Simulation summary

Within DFT (PBEsol), tetragonal TiTaSb (I4/mmm, no. 139) is found to have a lowest q = 0 optical phonon frequency ν_opt (minus sign if imaginary) of 95.57 cm-1.
Within hybrid DFT (HSE06), a neutral Co-on-Ge antisite (next to 3 Co, 2 Ge and 6 Pd) in PdCoGe (P-62m) (27-atom cell) (remark: not the ground state) is found to have a density of states N(E) averaged over approximately E_F ± 0.4 eV of 0.264 states/eV per atom, a spin polarization P close to the Fermi level of -19.85 %, a net spin magnetic moment per cell of 18.22 μB and a largest local magnetic moment (spin contribution) of 2.038 μB.
an orthorhombic RhPd5(010) slab (Cmmm, no. 65) (film thickness 17.4 Å) was studied in hybrid DFT (HSE06), where its electron work function equals 5.0 eV.
Within MS2, monoclinic K2PtTeSe (C2/m, no. 12) (remark: doubtful: it includes the strain energy of another functional's geometry) is found to have a formation energy from the elements of -0.9 eV atom⁻¹.
Within DFT (r2SCAN), monoclinic Ag2AlBS4 (C2, no. 5) is found to have a median optical excitation energy of 6.488 eV.
LiCu3MnS4 (P-43m) was studied in DFT (PBEsol), where its a-axis length equals 5.363 Å.
Within DFT (r2SCAN), a hexagonal WRuB4(11-20) slab (P-6m2, no. 187) (film thickness 8.7 Å) is found to have an electron work function of 4.8 eV.
a tetragonal Ca2Mg3Y(110) slab (P4/mmm, no. 123) (film thickness 5.4 Å) was studied in DFT (PBEsol), where its theoretical electronic band gap equals 0.0 eV.
YSiO (R-3m) was studied in DFT (r2SCAN) (remark: doubtful), where its conduction-band effective mass equals 0.78 m_0.
Within HSEsol, a monoclinic ordered In2S1.5Se1.5(100) slab (C2, no. 5) (film thickness 19.6 Å) is found to have a theoretical electronic band gap of 1.0 eV.
Bi2Sb3GaTe9 (Cm) was studied in HSE06+D3(BJ), where its theoretical electronic band gap equals 0.2 eV.
Within DFT (r2SCAN), Ge substituting for P in AgIn3P2Te2 (P-4m2) (25% Ge) is found to have an a-axis length of 4.322 Å, a lattice constant c of 12.83 Å, an average distance from the dopant site to its 4 nearest neighbors of 2.603 Å and a change in average atomic volume of 1.079 %.
A neutral Si vacancy (8-fold site) in Co3Si2 (P-6m2) (30-atom cell) was studied in DFT (r2SCAN), where its density of states N(E) averaged over approximately E_F ± 0.4 eV equals 0.681 states/eV per atom, its spin polarization P close to the Fermi level equals -38.51 %, its net spin magnetic moment per cell equals 18.65 μB and its largest local magnetic moment (spin contribution) equals 1.649 μB.
a trigonal KLi2LuSb2(11-20) slab (P-3m1, no. 164) (film thickness 9.2 Å) was studied in hybrid DFT (HSE06), where its ionization energy equals 3.7 eV.
Within HSE06@PBE, an orthorhombic hafnium germanate(010) slab (Cmmm, no. 65) (film thickness 6.6 Å) is found to have an ionization energy of 8.8 eV.
Within DFT (PBEsol), orthorhombic zinc metasilicate (Ibam, no. 72) is found to have a formation energy from the elements of -2.3 eV atom⁻¹. Experiment gives ZnSiO3 (phase not stated) a formation enthalpy of -2.554 eV/atom (298 K).
a tetragonal CeRh2Ge2(100) slab (I4/mmm, no. 139) (film thickness 4.1 Å) was studied in hybrid DFT (HSE06) (remark: doubtful), where its magnetic moment per atom equals 0.2 μ_B/atom.
Within hybrid DFT (HSE06), a neutral O-site vacancy in orthorhombic Zr4C3O (Cmmm, no. 65) (32-atom supercell) is found to have a density of states N(E) averaged over approximately E_F ± 0.4 eV of 0.206 states/eV per atom.
Within hybrid DFT (HSE06), tetragonal MgCdPbHgSe4 (I-4, no. 82) is found to have a theoretical electronic band gap of 1.6 eV.
a trigonal V2SnO6(11-20) slab (P-31m, no. 162) (film thickness 4.9 Å) was studied in hybrid DFT (HSE06) (remark: doubtful: this k-mesh is coarse for a metal), where its electron affinity (EA) equals 4.8 eV.
Within DFT (PBEsol), rhombohedral InGa4NAs4 (R3m, no. 160) is found to have a theoretical electronic band gap of 0.0 eV.
KCrO2 (P63/mmc) was studied in DFT (r2SCAN) (remark: not the ground state), where its mean atomic volume equals 12 A^3/atom. As measured, KCrO2 (R-3m) has a volume of 11.97 Å³/atom (diffraction).
Neutral interstitial O in trigonal La7YCo3 (P3, no. 143) (33-atom supercell) was studied in hybrid DFT (HSE06), where its density of states N(E) averaged over approximately E_F ± 0.4 eV equals 0.819 states/eV per atom.
Within DFT (r2SCAN), triclinic MgZn3Cd2S4Se2 (P1, no. 1) is found to have a conduction-band effective mass of 0.18 m_0.